Relaxed structures from a DFT study of Ru on Zr's site in ZrSiO4 (I41/amd)

They can include metastable forms and reference structures, such as a clean host or a free molecule. Learned potentials proposed many of the starting structures, and made any amorphous part.

A periodic cell (O64RuSi16Zr15, charge -2, net moment 4 μB), relaxed in HSE06 with forces of up to 0.17 eV/Å left:
96
Lattice="6.6226 -6.6226 5.988 6.6226 6.6226 5.988 -6.6226 -6.6226 5.988" pbc="T T T"
O -1.227 -1.66 2.69
O 1.227 -1.66 2.69
Si 0 -1.66 3.749
Zr 3.316 1.655 3.751
O 3.303 -2.875 4.161
O 3.303 -0.444 4.161
O 0 -2.885 4.811
O 0 -0.434 4.811
Zr 0 -4.969 5.248
Si 3.274 -1.659 5.247
O -4.516 -4.98 5.659
O -2.091 -4.967 5.676
O 2.092 -4.967 5.676
O 4.516 -4.98 5.659
O 2.091 1.648 5.676
O 4.516 1.661 5.659
O 2.022 -1.659 6.278
O 4.413 -1.659 6.364
Si -3.312 -4.97 6.744
Si 3.312 -4.97 6.744
Ru 6.623 -1.659 6.748
Si 3.312 1.651 6.744
Zr 6.623 4.963 6.736
Zr 0 -1.658 6.755
O 6.623 -3.872 7.121
O 6.623 0.552 7.122
O 6.623 -6.261 7.213
O 0 -6.183 7.176
O 0 -3.761 7.159
O 6.623 2.943 7.213
O -3.316 -6.19 7.812
O 3.316 -6.19 7.812
O -3.304 -3.767 7.829
O 3.303 -3.766 7.829
O 3.303 0.448 7.829
O 3.316 2.872 7.811
Zr -3.316 -8.282 8.241
Zr 3.315 -8.283 8.241
Si 0 -4.965 8.248
Si 6.623 -5.008 8.242
Zr 3.35 -1.659 8.222
Si 6.623 1.69 8.242
O -1.221 -8.282 8.627
O 1.221 -8.282 8.627
O -1.221 -1.66 8.664
O 1.221 -1.66 8.664
O 5.333 -1.66 8.804
O 7.912 -1.66 8.805
O 5.407 -4.979 9.328
O 7.838 -4.979 9.328
O -1.229 -4.946 9.301
O 1.23 -4.946 9.301
O 5.407 1.661 9.328
O 7.839 1.661 9.328
Si 0 -8.282 9.716
Zr 3.308 -4.968 9.739
Si 0 -1.659 9.737
Zr 3.308 1.649 9.737
Zr 9.938 1.648 9.737
Si 6.623 -1.659 9.757
O 3.32 -9.498 10.149
O 3.32 -7.067 10.149
O 3.287 -2.889 10.175
O 9.959 -2.889 10.174
O 3.286 -0.43 10.175
O 9.96 -0.43 10.175
O 0 -9.57 10.67
O 0 -6.994 10.669
O 0 -2.878 10.812
O 6.622 -2.878 10.848
O 0 -0.441 10.812
O 6.623 -0.441 10.848
Si 3.349 -8.282 11.235
Zr 6.622 -4.973 11.238
Si 3.307 -1.659 11.227
Si 9.939 -1.659 11.228
Zr 0 -11.556 11.251
Zr 0 -5.008 11.253
O 2.107 -4.962 11.647
O 4.532 -4.974 11.664
O 4.601 -8.282 12.266
O 2.102 -1.659 12.316
O 4.523 -1.659 12.301
O 8.722 -1.659 12.301
O 11.144 -1.659 12.316
O 2.209 -8.282 12.352
Si 3.31 -4.972 12.732
Zr 6.623 -1.66 12.733
O 6.623 -6.181 13.148
O 6.623 -3.759 13.164
O 3.319 -6.175 13.817
O 3.307 -3.751 13.799
Zr 3.273 -8.281 14.209
Si 6.623 -4.976 14.237
O 5.393 -4.995 15.289
O 7.853 -4.995 15.289

A periodic cell (O64RuSi16Zr15, charge -3, net moment 1 μB), relaxed in HSE06 with forces of up to 0.14 eV/Å left:
96
Lattice="6.6226 -6.6226 5.988 6.6226 6.6226 5.988 -6.6226 -6.6226 5.988" pbc="T T T"
O -1.233 -1.659 2.687
O 1.212 -1.66 2.68
Si -0.009 -1.66 3.746
Zr 3.332 1.666 3.749
O 3.305 -2.874 4.146
O 3.304 -0.445 4.146
O -0.013 -2.891 4.798
O -0.013 -0.429 4.798
Zr -0.003 -4.995 5.23
Si 3.286 -1.659 5.243
O -4.521 -4.956 5.66
O -2.098 -4.965 5.664
O 2.098 -4.978 5.662
O 4.527 -4.932 5.669
O 4.528 1.612 5.669
O 2.097 1.659 5.662
O 2 -1.659 6.241
O 4.408 -1.659 6.369
Si -3.315 -4.965 6.739
Si 3.313 -4.968 6.738
Zr -0.017 -1.659 6.734
Si 3.313 1.649 6.738
Zr 6.618 4.963 6.735
O 0.002 -6.184 7.15
O -0.003 -3.762 7.137
O 6.649 -3.787 7.147
O 6.649 0.468 7.147
O 6.62 -6.213 7.194
O 6.62 2.895 7.194
Ru 6.69 -1.659 7.282
O -3.32 -6.189 7.802
O 3.32 -6.191 7.804
O -3.298 -3.767 7.827
O 3.281 -3.773 7.826
O 3.281 0.454 7.826
O 3.321 2.873 7.803
Zr -3.305 -8.283 8.228
Zr 3.29 -8.283 8.234
Si 0 -4.966 8.228
Si 6.627 -4.967 8.232
Zr 3.321 -1.659 8.202
Si 6.627 1.648 8.232
O -1.227 -8.282 8.594
O 1.212 -8.282 8.584
O -1.198 -1.66 8.641
O 1.207 -1.66 8.646
O 5.161 -1.661 8.937
O 8.203 -1.663 9.155
O 5.403 -4.962 9.313
O 7.841 -4.962 9.323
O -1.23 -4.941 9.276
O 1.23 -4.932 9.277
O 5.403 1.644 9.313
O 7.842 1.644 9.323
Si -0.004 -8.282 9.7
Zr 3.294 -4.96 9.734
Si 0.004 -1.659 9.742
Si 6.642 -1.659 9.657
Zr 3.293 1.642 9.732
Zr 9.954 1.64 9.735
O 3.279 -9.496 10.149
O 3.278 -7.068 10.148
O 3.207 -2.906 10.197
O 10.121 -2.922 10.222
O 3.208 -0.413 10.196
O 10.119 -0.398 10.221
O 0.002 -9.605 10.583
O 0.003 -6.958 10.582
O 0 -2.882 10.816
O 6.595 -2.879 10.805
O 0 -0.437 10.816
O 6.596 -0.439 10.805
Zr 0.002 -11.49 11.239
Si 3.278 -8.282 11.247
Zr 0.002 -5.073 11.24
Zr 6.62 -4.946 11.22
Si 3.276 -1.659 11.221
Si 9.984 -1.659 11.222
O 2.101 -4.986 11.648
O 4.525 -4.977 11.652
O 4.57 -8.282 12.238
O 2.088 -1.658 12.332
O 4.508 -1.659 12.279
O 8.733 -1.659 12.261
O 2.148 -8.282 12.381
O 11.155 -1.658 12.356
Si 3.308 -4.976 12.726
Zr 6.618 -1.66 12.675
O 6.619 -6.18 13.125
O 6.624 -3.757 13.138
O 3.324 -6.175 13.815
O 3.302 -3.752 13.789
Zr 3.312 -8.282 14.223
Si 6.623 -4.975 14.216
O 5.392 -5 15.264
O 7.853 -5.009 15.265

A periodic cell (O64RuSi16Zr15, net moment 2 μB), relaxed in DD-RSH-CAM:
96
Lattice="6.6226 -6.6226 5.988 6.6226 6.6226 5.988 -6.6226 -6.6226 5.988" pbc="T T T"
O -1.216 -1.66 2.661
O 1.206 -1.66 2.662
Si -0.005 -1.661 3.729
Zr 3.315 1.649 3.746
O 3.361 -2.866 4.178
O 3.362 -0.455 4.177
O -0.005 -2.862 4.815
O -0.005 -0.46 4.816
Zr -0.006 -4.959 5.25
Si 3.41 -1.66 5.261
O -4.526 -4.971 5.656
O -2.111 -4.965 5.666
O 2.1 -4.965 5.665
O 4.515 -4.972 5.656
O 2.099 1.644 5.665
O 4.514 1.651 5.656
O 2.167 -1.66 6.319
O 4.616 -1.66 6.363
Si -3.325 -4.968 6.738
Si 3.313 -4.968 6.738
Zr -0.007 -1.66 6.709
Si 3.313 1.647 6.737
Zr 6.617 4.962 6.723
O -0.006 -3.742 7.137
Ru 6.612 -1.666 7.14
O -0.006 -6.157 7.164
O 6.617 -6.119 7.155
O 6.615 -3.672 7.182
O 6.615 0.347 7.181
O 6.617 2.796 7.156
O -3.321 -6.175 7.819
O 3.309 -6.175 7.818
O -3.333 -3.756 7.81
O 3.322 -3.756 7.81
O 3.32 0.436 7.81
O 3.311 2.854 7.818
Zr -3.301 -8.284 8.237
Zr 3.29 -8.284 8.238
Si -0.006 -4.943 8.229
Si 6.616 -4.927 8.241
Zr 3.257 -1.66 8.229
Si 6.616 1.601 8.239
O -1.212 -8.287 8.617
O 1.201 -8.287 8.617
O -1.206 -1.661 8.64
O 1.193 -1.661 8.64
O 5.431 -1.659 8.702
O 7.798 -1.66 8.698
O -1.226 -4.908 9.284
O 1.214 -4.908 9.284
O 5.409 -4.945 9.32
O 7.824 -4.944 9.32
O 5.409 1.62 9.32
O 7.824 1.619 9.319
Si -0.005 -8.281 9.725
Zr 3.296 -4.974 9.735
Si -0.007 -1.659 9.738
Zr 3.297 1.654 9.734
Zr 9.937 1.654 9.733
Si 6.617 -1.661 9.83
O 3.311 -2.862 10.143
O 9.922 -2.862 10.143
O 3.309 -0.458 10.143
O 9.923 -0.458 10.143
O 3.252 -9.489 10.165
O 3.25 -7.078 10.164
O -0.006 -9.576 10.648
O -0.006 -6.973 10.627
O -0.006 -2.865 10.813
O 6.617 -2.879 10.847
O -0.006 -0.452 10.81
O 6.617 -0.444 10.849
Zr -0.005 -11.528 11.197
Si 3.204 -8.283 11.249
Zr -0.005 -5.035 11.197
Zr 6.617 -4.986 11.239
Si 3.301 -1.66 11.228
Si 9.932 -1.66 11.228
O 2.097 -4.972 11.644
O 4.512 -4.978 11.654
O 4.448 -8.283 12.306
O 2.095 -1.66 12.303
O 4.512 -1.66 12.298
O 8.722 -1.66 12.299
O 11.138 -1.66 12.302
O 2 -8.283 12.352
Si 3.298 -4.975 12.725
Zr 6.617 -1.661 12.778
O 6.617 -6.201 13.129
O 6.617 -3.787 13.149
O 3.291 -6.187 13.798
O 3.3 -3.768 13.806
Zr 3.352 -8.282 14.213
Si 6.617 -4.998 14.217
O 5.398 -5.026 15.274
O 7.836 -5.026 15.274
